Simulation summary

According to HSE06, Al<sub>3</sub>Ta<sub>3</sub>N<sub>8</sub> (Pm, monoclinic) has a calculated VBM–CBM gap of 2.41 eV.

According to PBEsol, In<sub>3</sub>AlGa<sub>2</sub>N<sub>6</sub> (P31m, trigonal) (-1.5% uniaxial strain along [0001]) has an effective mass of electrons of 0.10 m0.

At the r2SCAN level, WAsI (P-6m2, hexagonal) (at 2 GPa) shows a density of states N(E) averaged over approximately E<sub>F</sub> ± 0.2 eV of 0.729 states/eV per atom.

At the PBEsol level, Sb<sub>2</sub>S<sub>2</sub>Te (I4<sub>1</sub>md, tetragonal) shows a heat of formation of -0.05 eV per atom.

At the r2SCAN level, Lu<sub>2</sub>Ge<sub>2</sub>O<sub>5</sub> (P-3m1, trigonal) (at 6 GPa) shows a cell volume per atom of 13.2 Å³ per atom.

At the PBEsol level, Fe<sub>2</sub>PdNi (P4/mmm, tetragonal) shows a total magnetic moment per atom of 1.62 μ_B/atom.

At the HSEsol level, Sc3AlN4 (Cmmm) shows a calculated VBM–CBM gap of 1.22 eV.

Experimentally, KCdCO3F (P-6m2) has a volume of 14.44 Å³/atom (293 K, diffraction). According to PBE, KCdCO<sub>3</sub>F (P-6m2, hexagonal) has a cell volume per atom of 14.7 Å³ per atom.